Calculated properties

crystal & symmetry & system & functional & result & experiment \\
\hline
TiNiSi-type NbOsSi & - & - & DFT (PBE) & volumetric mass density 11.40 g/cm3; energy relative to the most stable decomposition products -111 meV per atom; energy of cohesion 7.23 eV/atom; DOS(E$_F$) 0.72 per eV per atom & - \\
LaNbSiH & P4/nmm & - & r2SCAN meta-GGA & formation energy from the elements -0.71 eV/atom & - \\
α′-NaV$_2$O$_5$ & - & - & r2SCAN meta-GGA & cell volume per atom 12.1 A^3/atom & volume = 12.25 Å³/atom (295 K, diffraction) \\
Sr3Mn2Cu2As4 & Immm & - & r2SCAN meta-GGA & largest local moment 3.90 Bohr magnetons; μ_0M_s 0.00 T; magnitude of the spin polarisation of the Fermi-level density of states 0.0 %; energy advantage of parallel spin alignment over the best alternative arrangement -283 meV per magnetic atom & - \\
CaPr$_2$S$_4$ & I$\bar{4}$2d, No. 122 & - & HSE06 hybrid DFT & cell volume per atom 22.8 A^3/atom & - \\
Na4Cr5O10 & C2/m & - & r2SCAN meta-GGA & formation energy from the elements -2.28 eV/atom & - \\
Th$_2$NbN$_3$ & Immm, No. 71 & - & r2SCAN meta-GGA & net magnetization 0.00 μ_B/atom & - \\
Ta$_4$B$_2$N$_3$ & P$\bar{6}$m2, No. 187 & - & DFT (PBE) & formation energy from the elements -0.92 eV/atom & - \\
ZrPd$_2$Cd & Fm$\bar{3}$m, No. 225 & - & r2SCAN meta-GGA & K$_0$ 147 GPa & - \\
RbLuHgF$_6$ & P$\bar{6}$, No. 174 & - & HSE06 hybrid DFT & calculated energy gap 5.15 eV & - \\
Cs$_2$AgFeF$_6$ & R$\bar{3}$m, No. 166 & - & r²SCAN+U & formation energy from the elements -2.58 eV/atom & - \\
wurtzite GaAs & P63mc & gap: HSE06, wavelength: 589, thickness: 500 & r²SCAN with independent particles and HSE06's gap, where absorption reaches 1 per μm & photon energy at α = 1 × 10⁴ cm⁻¹ 1.48 eV & - \\
ScTiCu$_3$Al & R3m, No. 160 & spin-restricted & r2SCAN meta-GGA & volumetric mass density 5.89 g/cm3; energy of cohesion 4.25 eV/atom; DOS(E$_F$) 0.86 per eV per atom & - \\
Ir9Si & P4/m & - & r2SCAN meta-GGA & net magnetization 0.00 μ_B/atom & - \\
Tl2FeCl5 & Cmcm & - & r²SCAN+U+rVV10 & volumetric mass density 4.68 g/cm3 & - \\
CaUF5 & P4/mmm & - & r2SCAN meta-GGA & calculated minimum direct energy gap 1.65 eV & - \\